Computed values

| Crystal | Symmetry | System | measured | Functional | Remark | Result |
|---|---|---|---|---|---|---|
| Pd3Ag2Sb | Cmmm | - | - | r²SCAN | - | a 4.352 angstrom; lattice constant b 12.90 angstrom; lattice constant c 3.590 angstrom; density ρ 10.82 g cm⁻³; nearest-neighbor distance averaged over all atoms 2.752 angstrom; average distance d_avg from Ag to the 12 nearest atoms 2.903 angstrom |
| TiPdAu | Cmmm | 1/1 superlattice | - | vdW-DF-cx | doubtful: it includes the strain energy of another functional's geometry | heat of formation -0.6 eV/atom |
| CrRuFeGa | F-43m | - | - | PBEsol+DMFT | - | maximum dynamically screened moment of a d shell in the paramagnetic state 1.267 μ_B; maximum short-time (τ = 0) d-shell moment 2.283 μ_B; quasiparticle mass enhancement 2.237 |
| NiSiGe | P4/nmm | 1/1 superlattice | - | PBEsol | - | B0 140 GPa |
| Pt6AlGa | Fm-3m | 1/1 superlattice | - | PBEsol | - | heat of formation -0.6 eV/atom |
| HfCo4Zn | F-43m | - | - | HSE03 | doubtful | magnetic moment per atom 1.1 μ_B/atom |
| A15 Nb3Sn | Pm-3n | - | NbSn0.3333 (alloy, Pm-3n): formation enthalpy -21.59 kJ/mol, or -0.1678 eV/atom (298 K, Knudsen effusion mass spectrometry at high temperature) | r²SCAN | - | heat of formation -0.2 eV/atom |
| NaTaO3 | R3c | - | - | WC | - | effective mass of electrons 0.52 m_e |